First-principles data

DFT-HSE06 predicts that ZnB2O4 (space group I-4) has a calculated energy band gap of 6.94 eV. DFT-HSE06 gives WSeS (space group P-3m1) a calculated energy band gap of 0.97 eV. As measured, WSeS (P3m1) has an optical gap of 1.89 eV (film, 1 layer, 4 K, reflectance contrast and photoluminescence).